| compound | symmetry | system | functional | cell volume per atom [Å³/atom] | expt. |
|---|---|---|---|---|---|
| Pb4Ga4GeS12 | P-421c | +3.6% biaxial strain in the (001) plane | HSE06 | 26 | unstrained Pb4Ga4GeS12 (P-421c): volume = 23.43 Å³/atom (293 K, diffraction) |
| TlInB₂O₆ | R-3, #148 | -1% biaxial strain parallel to (11-20) | GGA-PBEsol | 11 | - |